When VNb2Mn3 (I4/mmm) is calculated with DFT-r2SCAN, the D_calc is 8.311 g/cm^3, the mean distance to the closest neighbouring atom is 2.575 Å, the a-axis length is 4.227 Å, the unit-cell parameter c is 17.96 Å and the average of the 8 shortest interatomic distances from the V site is 2.575 Å.
We ran DFT-r2SCAN on Nb₃VAs₄Te₄ (C2) (at a pressure of 2 GPa) and found that its average DOS within approximately ±0.4 eV of the Fermi level is 0.464 states/eV per atom, its spin polarization near the Fermi level is 27.95 % and its max. atomic spin moment ms is 1.987 μ_B.
We ran DFT-r2SCAN on Ti₄CoCu₃ (I4mm) (-0.8% (001) biaxial strain) and found that its V/N is 14 Å³ per atom.
We ran PET-OMat-S (machine-learned potential) on B6PBi3Sb2 (P3m1) and found that its frequency of the lowest Γ-point optical mode (negative values denote imaginary frequencies) is 42.29 cm⁻¹.
We ran MACE-MPA-0 (machine-learned potential) on Co₃In₂ (P4/mmm) and found that its elastic constant C44 is 87.69 GPa, its Poisson's ratio (Voigt–Reuss–Hill average) is 0.321, its speed of sound (longitudinal, polycrystalline) is 4.675 km/s, its polycrystalline transverse sound velocity is 2.400 km/s and its Debye temperature from elastic constants is 328.5 K.
When Sc2IrNi2Pt (C2/c) is calculated with BEEF-vdW (remark: doubtful: it includes the strain energy of another functional's geometry), the total energy with respect to the C2/m-ordered phase is 11.73 meV/atom.
When Zr₄NbCN₄ (R3m) is calculated with DFT-PBEsol, the V/N is 12 Å³ per atom.
When NbWGe₂Si₂ (C2/m) (at a pressure of 2.5 GPa) is calculated with AM05, the average DOS within approximately ±0.2 eV of the Fermi level is 0.258 states/eV per atom.
We ran GLLB-SC on In₅AlP₆ (Pm) (+2.25% (010) biaxial strain, out-of-plane dimension fixed) and found that its mh* (harmonic average over directions) is 0.209 mₑ.
We ran SevenNet-l3i5 (machine-learned potential) on MgZn4STe4 (I-4m2) and found that its frequency of the lowest Γ-point optical mode (negative values denote imaginary frequencies) is 39.79 cm⁻¹.
We ran MACE-MPA-0 (machine-learned potential) on Sc2CoAs (Amm2) (-1.2% biaxial strain in the (010) plane) and found that its energy difference ΔE with respect to the unstrained lattice is 2.628 meV/atom and its mean in-plane stress (negative in compression) is -2.014 GPa.
We ran DFT-r2SCAN on Cd3Zn2Se4Te (Imm2) and found that its mh* (harmonic average over directions) is 0.530 mₑ, its G_Hill is 19.32 GPa, its Young's modulus (Voigt–Reuss–Hill average) is 51.59 GPa, its Poisson's ratio (Voigt–Reuss–Hill average) is 0.335 and its speed of sound (longitudinal, polycrystalline) is 3.747 km/s.
When W₃N (P6₃22) (at a pressure of 12 GPa) is calculated with DFT-r2SCAN, the V/N is 13 Å³ per atom.
Experimentally, SnF4 (I4/mmm) at ambient pressure has a volume of 13.01 Å³/atom (diffraction). When SnF₄ (C2/c) (at a pressure of 2 GPa) is calculated with HSE06+D3, the V/N is 11 Å³ per atom.
When Ba6NiAg (P-31c) is calculated with PET-OMat-S (machine-learned potential), the frequency of the lowest Γ-point optical mode (negative values denote imaginary frequencies) is 22.26 cm⁻¹.
When HfTiSnS₆ (R3̄) (uniaxially strained by +2.25% along [112̄0]) is calculated with vdW-DF-C09 (remark: doubtful: the gap is so narrow that the bands may be crossed or inverted), the calculated band gap is 0.1 eV.
We ran DFT-r2SCAN on ZrTiMn₂Co₂ (C222₁) (remark: doubtful: it includes the strain energy of another functional's geometry) and found that its total energy with respect to the P4̄m2-ordered phase is -41.78 meV/atom.
When Si₂H₂Cl₄ (P2₁/c) is calculated with DFT (LDA), the calculated band gap is 4.3 eV.
Experiment gives Mn2RuGa (C1b, F-43m) a saturation moment per atom of 0.1 μB (cubic film). When Mn₂RuGa (P4/mmm) is calculated with DFT (LDA), the total magnetic moment per atom is 0.0 μ_B/atom.
We ran WC on Sc₂ZrIn (P4/mmm) and found that its elastic constant C13 is 68.49 GPa, its elastic constant C33 is 91.40 GPa, its elastic constant C44 is 76.82 GPa, its Poisson's ratio (Voigt–Reuss–Hill average) is 0.268, its speed of sound (longitudinal, polycrystalline) is 4.930 km/s and its polycrystalline transverse sound velocity is 2.775 km/s.
When SrNa₂S₂ (I4/mmm) (in the SrAg₂S₂ lattice) is calculated with DFT-PBEsol, the elastic constant C33 is 127.5 GPa, the elastic constant C44 is 4.10 GPa and the Poisson's ratio (Voigt–Reuss–Hill average) is 0.390.
When NbSn₂PtTe₇Se (Pm) is calculated with DFT-PBEsol, the V/N is 28 Å³ per atom.
We ran PET-OMAD-S (machine-learned potential) on Sc6C (P-31m) and found that its V/N is 21 Å³ per atom.
As measured, unstrained InSb (F-43m) has a volume of 33.98 Å³/atom (diffraction). We ran PET-MAD-S 1.6 (machine-learned potential) on InSb (Cmcm) (+0.5% (010) biaxial strain) and found that its V/N is 29 Å³ per atom.
We ran DFT-HSE06 on NaLiBeGeSe4 (I-4) (-0.5% uniaxial strain along [001]) and found that its V/N is 23 Å³ per atom.
We ran SevenNet-l3i5 (machine-learned potential) on Hf₆ZnBi₂ (P6̄2m) and found that its V/N is 22 Å³ per atom.
When Zr8Pt4Zn3Hg (Immm) is calculated with MACE-MPA-0 (machine-learned potential), the heat of formation is -0.5 eV per atom.
We ran DFT-PBEsol on Fe6InGe (P4/mmm) (+1.5% shear strain between [110] and [001]) and found that its mean distance to the closest neighbouring atom is 2.534 Å, its shortest center-to-vertex distance in the Fe coordination polyhedron is 2.508 Å and its largest Fe–ligand distance in the first coordination shell is 2.671 Å.
When LaCu₅ (F4̄3m) is calculated with PET-MAD-S 1.6 (machine-learned potential), the G_Hill is 26.90 GPa, the Young's modulus (Voigt–Reuss–Hill average) is 73.35 GPa, the elastic constant C11 is 122.9 GPa, the elastic constant C12 is 72.65 GPa, the elastic constant C44 is 28.17 GPa and the Poisson's ratio (Voigt–Reuss–Hill average) is 0.363.
We ran DFT-PBEsol on Ca₂Cu₂ZnO₂S₂ (I4/mmm) (-3% (100) biaxial strain) and found that its mh* (harmonic average over directions) is 0.685 mₑ, its energy difference ΔE with respect to the unstrained lattice is 15.25 meV/atom and its mean in-plane stress (negative in compression) is -5.881 GPa.
When TiRh₄Zn₂Ge (I4mm) is calculated with DFT-r2SCAN, the average DOS within approximately ±0.4 eV of the Fermi level is 0.307 states/eV per atom and the E − E(P4/mmm order, 100% unlike pairs) is -7.898 meV/atom.
We ran DFT-PBEsol on Ti₆Al₃C₂N (P6₃22) (-1.5% (0001) biaxial strain) and found that its V/N is 13 Å³ per atom.